| Formula | Space group | System | Theory | Calculated band gap Eg [eV] | experiment |
|---|---|---|---|---|---|
| CdTe | - | - | GW (G₀W₀@PBE) | 1.4 | band gap 1.5 eV (bulk) |
| FeNb4S8 | #216 | - | r²SCAN | 0.0 | - |
| ordered Ge0.5Sn2.5N4 | #6 | - | HSE06@PBE | 1.4 | - |
| GaAl2Sb3 | Imm2 | - | GW (G₀W₀@PBE) | 1.4 | - |
| GeSnC2 | R3m | - | rev-vdW-DF2 | 0.0 | - |
| ordered Cd0.5Zn0.5Se | #156 | - | HSE06@PBE | 1.4 | Cd0.5Zn0.5Se (alloy, F-43m): band gap 2.1 eV (experimental value quoted from Adachi's 2009 compilation) |
| GaS | R3m | +3.6% uniaxial strain along [0001], other dimensions held | PBE+D3(BJ) | 1.8 | GaS (3-layer polytype, R3m): band gap 2.53 eV (nanostructure, optical) |
| AgMgY | #189 | - | TPSS | 0.0 | - |